Computed values

* NbRhSn (F-43m): r2SCAN calculated density 8.91 g/cc, decomposition energy (negative if stable) -172 meV per atom, cohesive energy (E_coh) 5.59 eV per atom [experiment: density 9.06 g/cm³ (AgAsMg type, powder, X-ray density)]
* FeAsSe (Pmn2_1), u: 6.4, double counting: fixed, kelvin: 600: PBEsol+DMFT at 600 K with U = 6.4 eV and a fixed double counting magnetic-ion PDOS normalized to the total DOS at the poorer DMFT gap edge (0 when the gap is absent or determined by a wide band) 0.0 %
* BaLaCu4O8 (I-4): r2SCAN atomic volume 12.6 Å³ per atom
* cubic SrF2, (1 1 1) facet: r2SCAN ionisation energy 8.10 eV [experiment: SrF2 (Fm-3m): ionisation energy 10.96 eV (printed as work function, counted from valence band top)]
* TcVCl6 (P-31m): r²SCAN+U calculated density 2.88 g/cc, decomposition energy (negative if stable) -40 meV per atom
* Cu2Ba3S2F4 (Cmmm): r2SCAN total magnetic moment per atom 0.00 Bohr magnetons per atom
* SrRb2SbI (P4/nmm): optB86b-vdW calculated E_gap 1.31 eV
* LuLiO2 (Pnma): r2SCAN calculated density 7.54 g/cc, decomposition energy (negative if stable) -27 meV per atom, cohesive energy (E_coh) 6.04 eV per atom
* hexagonal CrSi2: PBE shear modulus 157 GPa, modulus of elasticity 372 GPa [experiment: shear modulus 153.3 GPa (single crystal), Young's modulus 347 GPa]
* MnY2Si2 (C2/m): r2SCAN ΔH_f -0.78 eV per atom
* PdRb2Br3F (Amm2): r²SCAN+rVV10 calculated density 4.26 g/cc, decomposition energy (negative if stable) 11 meV per atom, cohesive energy (E_coh) 3.23 eV per atom
* Zn2Ni3Co2Se7 (C2): r2SCAN largest atom-resolved magnetic moment 2.16 μ_B, magnetisation μ_0M 0.00 T, energy advantage of parallel spin alignment over the best alternative arrangement -139.4 meV per magnetic atom
* SnBr3 (R-3): an optimally tuned hybrid (PBE-based, with a spin-orbit correction) calculated E_g^dir − E_g (optimally tuned hybrid) 0.24 eV
* TlBS3 (P2_1/c): r²SCAN+rVV10 bulk modulus 28 GPa
* hcp Re (P63/mmc): PBE calculated density 20.68 g/cc, cohesive energy (E_coh) 7.84 eV per atom, DOS at E_F 0.78 per eV per atom [experiment: density 21.04 g/cm³ (hexagonal close-packed), cohesive energy 189 kcal/mol (298 K)]
* SrCsCl3 (R-3): r²SCAN+rVV10 atomic volume 37.9 Å³ per atom
* Ir2Eu (Fd-3m): the free ion's multiplets effective paramagnetic moment μ_eff of the isolated f-electron ion at 300 K 3.1 μ_B
* La4O4S3 (Amm2): vdW-DF-cx atomic volume 19.5 Å³ per atom
* C6N2S2Cl8 (P-1): r²SCAN+D4 ΔH_f -0.01 eV per atom
* NiRaO2 (Cmcm): r²SCAN+U ΔH_f -1.87 eV per atom
* CaLiC2N (C2/m), no spin: r2SCAN ΔH_f -0.56 eV per atom
* YSr2SbO6 (P2_1/c): r2SCAN total magnetic moment per atom 0.00 Bohr magnetons per atom
* Ir2ThB3 (P6/mmm): r2SCAN ΔH_f 0.01 eV per atom
* InMg (P-6m2): r2SCAN ΔH_f -0.08 eV per atom
* CoTiGeH (P4/nmm): r2SCAN atomic volume 10.7 Å³ per atom
* pyrite-type SiP2 (Pa-3), no spin: r2SCAN calculated density 3.19 g/cc, cohesive energy (E_coh) 3.96 eV per atom, DOS at E_F 0.12 per eV per atom
* BiLaO2Te (Cmcm): PBE calculated E_gap 0.88 eV
* Bi2Pd (I4/mmm): r2SCAN calculated density 11.50 g/cc, decomposition energy (negative if stable) 63 meV per atom, cohesive energy (E_coh) 3.04 eV per atom, DOS at E_F 0.43 per eV per atom [experiment: density 11.87 g/cm³ (β, X-ray density)]
* BaK2O2 (P-3m1): G₀W₀@r²SCAN minimum direct G0W0 band gap (r2SCAN starting point) 4.40 eV, energy of the minimum direct gap above E_g in r²SCAN-based G₀W₀ 0.31 eV
* TlMg5 (Cm): r2SCAN atomic volume 23.4 Å³ per atom
* Ag2MgSiSe4 (I-42m): r²SCAN+rVV10 calculated density 4.89 g/cc, decomposition energy (negative if stable) 55 meV per atom, cohesive energy (E_coh) 3.55 eV per atom
* marshite (CuI): vdW-DF-cx atomic volume 26.8 Å³ per atom [experiment: volume 27.74 Å³/atom (diffraction)]